According to r2SCAN, DyLaRu6C4 in P6/mmm (+1.2% biaxial strain in the (11-20) plane) has a magnetization M of 0.41 μB/atom.
According to r2SCAN, NaMn3Co4O12 in Im-3 has a magnetization M of 0.90 μB/atom.
According to PBE, GdFe2Sb2 in I4/mmm has a magnetization M of 2.48 μB/atom.
According to PBE, Ti2TaWCo8 intermetallic in R3m, #160 (+2% biaxial (0001) strain at constant perpendicular cell length) has a magnetization M of 0.26 μB/atom.
At the LDA level, Sc2V2GeSi in P4mm, #99 (under uniaxial strain of +2% in the [100] direction, other dimensions fixed) shows a magnetization M of 0.00 μB/atom.
At the PBE+U level, the cobalt rhodium fluoride CoRhF5 in C2/c, #15 shows a magnetization M of 0.43 μB/atom.
At the PBEsol level, RhCo in P-6m2 shows a magnetization M of 1.24 μB/atom.
According to PBE, CrMnGe in Ima2 has a magnetization M of 0.24 μB/atom.
According to PBE, MgBNi3 in Pm-3m, #221 (lattice fixed to that of MgCNi3) has a magnetization M of 0.00 μB/atom.
Experiment gives unstrained MnCoNiAl (alloy, Pm-3m) a saturation moment per atom of 1.225 μB (magnetometry). At the r2SCAN level, MnCoNiAl in P4mm (+2.25% shear strain between [110] and [001]) shows a magnetization M of 1.24 μB/atom.
At the PBEsol level, spinel MnNi2O4 (remark: not the ground state) shows a magnetization M of 0.14 μB/atom.
In the lab, FePt (P4/mmm) shows a net moment of 1.7 μB/atom. According to PBE, FePt intermetallic in R-3m, #166 has a magnetization M of 1.56 μB/atom.
According to rev-vdW-DF2, Mn5FeSn2 in Amm2 (+1.2% biaxial strain in the (010) plane) has a magnetization M of 1.31 μB/atom.
According to PBE+D3(BJ), the lithium vanadium fluoride Li2VF6 in P-3m1, #164 has a magnetization M of 0.11 μB/atom.
According to PBEsol, the manganese cobalt arsenide MnCoAs in P4/nmm, #129 has a magnetization M of 1.04 μB/atom.
At the PBE level, CdMnSeTe in Cm, #8 (+1.5% uniaxial deformation along [100]) shows a magnetization M of 0.00 μB/atom.
According to HSE06, the lithium calcium manganese arsenide Li3CaMnAs3 in R-3, #148 has a magnetization M of 0.00 μB/atom.
At the r2SCAN level, the barium iron telluride Ba2FeTe3 in P-6, #174 shows a magnetization M of 0.67 μB/atom.
According to revTPSS, the vanadium molybdenum nitride VMoN2 in P4/mmm, #123 (at p = 3 GPa) (remark: doubtful) has a magnetization M of 0.14 μB/atom.
At the PBE+D3(BJ) level, MoVS3Te in P3m1, #156 (+2.4% biaxial (0001) strain at constant perpendicular cell length) shows a magnetization M of 0.11 μB/atom.
According to PBE+U, the chromium tantalum oxide CrTaO4 in I41md, #109 (FM) has a magnetization M of 0.50 μB/atom.
According to r2SCAN, Ag2Ni3 in R-3m has a magnetization M of 0.40 μB/atom.
At the r2SCAN+D3(BJ)-ATM level, VNCl in Cmmm, #65 shows a magnetization M of 0.24 μB/atom.
At the PBE level, the manganese cobalt aluminum antimonide Mn3Co6Al2Sb in P-3m1, #164 shows a magnetization M of 1.17 μB/atom.